crystal; symmetry; system; functional; remark; work function [eV]; experiment
Zn3Mn(0001); P6_3/mmc; 4.3 Å film; vdW-DF; -; 3.9; -
WNbSe4; Cm; free-standing 2D crystal, 1 layer; optB88-vdW; -; 5.7; -
B20 CoSi; P213; (001) surface, 4.4 Å film; PBE; -; 4.6; CoSi (P213): work function 4.87 eV (polycrystal)
AgYSb2(100); P4/nmm; 8.6 Å film; PBEsol; -; 4.2; -
1T-TiTe2; P-3m1; free-standing 2D crystal, 1 layer; optB86b-vdW; -; 5.0; TiTe2 (1T-CdI2 type, P-3m1): work function 5.5 eV ((001) face, very-low-energy electron diffraction)
PtSeTe(11-20); P3m1; 5.9 Å film; LDA; -; 5.5; -
TaN; -; film, in (10-10) orientation,, about 8 Å thick; r2SCAN; -; 4.0; -
InNi2Sc2(100); P4/mbm; 10.6 Å film; PBEsol; -; 3.4; -
ScTaMnCo; P4mm; (110) surface, 10.8 Å film; PBEsol; doubtful; 4.2; -
CuZrSiAs(100); P4/nmm; 7.3 Å film; WC; -; 4.6; -
ReP3(001); Pnma; 5.2 Å film; PBE; -; 5.1; -
Mn2SbBi(11-20); P-6m2; 4.2 Å film; PW91; -; 4.2; -
graphite (C); P6_3/mmc; free-standing 2D crystal, 3 layers; HSE06; -; 4.3; C (graphene, P63/mmc): work function 4.34 eV (monolayer, film)
RuW(11-20); R-3m; 5.5 Å film; PBEsol; -; 4.5; -
InGa; Pm-3m; (110) surface, 7.5 Å film; PBE; -; 4.0; -
GaCo; -; film, in (110) orientation,, about 12 Å thick, with Hf for the outermost Ga; PBEsol; -; 4.2; -
InGa2P2As(010); Imm2; 6.0 Å film; PBEsol; -; 5.1; -
CuCo2(001); P2/m; 18.2 Å film; r²SCAN+rVV10; -; 5.0; -
PdTe2; P-3m1; (10-10) surface, 10.6 Å film; r2SCAN; -; 5.0; -
GaCa2Sb(010); Amm2; 9.2 Å film; PBE+D4; -; 3.3; -
IrO2; P42/mnm; (100) surface, 6.7 Å film; PBE; -; 6.2; -
Au3AgIn; P3m1; (11-20) surface, 4.6 Å film; LDA; -; 5.0; -
PtRh(110); P4/mmm; 7.7 Å film; revPBE; -; 5.2; -
NiSbSe; P213; (001) surface, 12.1 Å film; WC; -; 4.6; -